First-principles data

[HSE06] Mg4NiGa in I422: V/N = 18.4 Å³/atom
[PBEsol] ordered Sn₀.₂₅Si₀.₂₅Ge₀.₅ in P3m1, at 1.5 gigapascals: V/N = 24.2 Å³/atom
[PET-OMAD-S (machine-learned potential)] Cs₂MgIBr₃ in Immm: V/N = 38.5 Å³/atom
[HSE06] TaWMo₂ in C2/m: V/N = 16.1 Å³/atom
[HISS] ordered Ba₀.₇₅Ca₀.₂₅ in P6̄m2: V/N = 62.6 Å³/atom
[SevenNet-l3i5 (machine-learned potential)] Hf₂ZrPbO₈ in I4̄: V/N = 11.9 Å³/atom
[PET-OMAD-S (machine-learned potential)] Ga₄AsBi₃ in I4̄2m: V/N = 29.2 Å³/atom
[PET-OMat-S (machine-learned potential)] LaPd3Au2 in P6/mmm: V/N = 19.8 Å³/atom
[SCAN+rVV10] zirconium silicon selenide in P4/nmm: V/N = 18.7 Å³/atom; vs experimental value: volume 18.30 Å³/atom (diffraction)
[r²SCAN] zinc blende Si₀.₅Ge₀.₅, +2.25% strain applied along the [110] axis: V/N = 21.6 Å³/atom
[PBEsol] B₂Ga₂Al₃As₇ in R3m: V/N = 20.1 Å³/atom
[PET-OMAD-S (machine-learned potential)] Ba₂In₂AgAuSe₂Te₄ in Amm2: V/N = 28.4 Å³/atom